{"formula": "akimotoite (magnesium metasilicate)", "sg": "R3̄", "case": "-1.5% (112̄0) biaxial strain", "xc": "rigid-ion Morse (force field)", "volume [Å³ per atom]": 9.1, "measured": "unstrained MgSiO3 (R-3): volume = 8.75 Å³/atom (diffraction)"}
{"formula": "cubic AuNb₃", "sg": "Pm3̄n", "case": "uniaxial strain ε = -0.75% along [001]", "xc": "GGA-PBEsol", "volume [Å³ per atom]": 17.2, "measured": "unstrained AuNb3 (Pm-3n): volume = 17.66 Å³/atom (diffraction)"}
{"formula": "monoclinic HgZn₂P₆F₆", "sg": "C2/m", "xc": "r²SCAN+rVV10", "volume [Å³ per atom]": 15.9}
{"formula": "cubic PbSiCl₆", "sg": "Fm3̄m", "xc": "PET-MAD-S 1.6 (machine-learned potential)", "volume [Å³ per atom]": 32.7}
{"formula": "triclinic In₇N₃Sb₂As₂", "sg": "P1", "xc": "r2SCAN meta-GGA", "volume [Å³ per atom]": 23.3}
{"formula": "monoclinic Ti₆C₃S₂", "sg": "C2/m", "case": "+2% (100) biaxial strain", "xc": "GGA-PBEsol", "volume [Å³ per atom]": 13.1}
{"formula": "TiGa7", "sg": "Fm-3m", "case": "+0.5% biaxial strain in the (001) plane", "xc": "HSEsol", "volume [Å³ per atom]": 16.3}
{"formula": "trigonal Al₂Ir₃Mn", "sg": "P3̄m1", "case": "external pressure of 15 GPa", "xc": "GGA-PBEsol", "volume [Å³ per atom]": 12.7}
{"formula": "3R-molybdenum(IV) selenide", "case": "uniaxial strain ε = +1% along [0001]", "xc": "HSE06+D3", "volume [Å³ per atom]": 20.3}
{"formula": "SrAu2O2", "sg": "I41/amd", "xc": "HSE06 hybrid DFT", "volume [Å³ per atom]": 17.8}
{"formula": "monoclinic H₄CoO₂F₂", "sg": "C2/m", "xc": "rev-vdW-DF2", "volume [Å³ per atom]": 8.3}
{"formula": "tetragonal CdAuSc", "sg": "P4/mmm", "xc": "TM", "volume [Å³ per atom]": 19.2}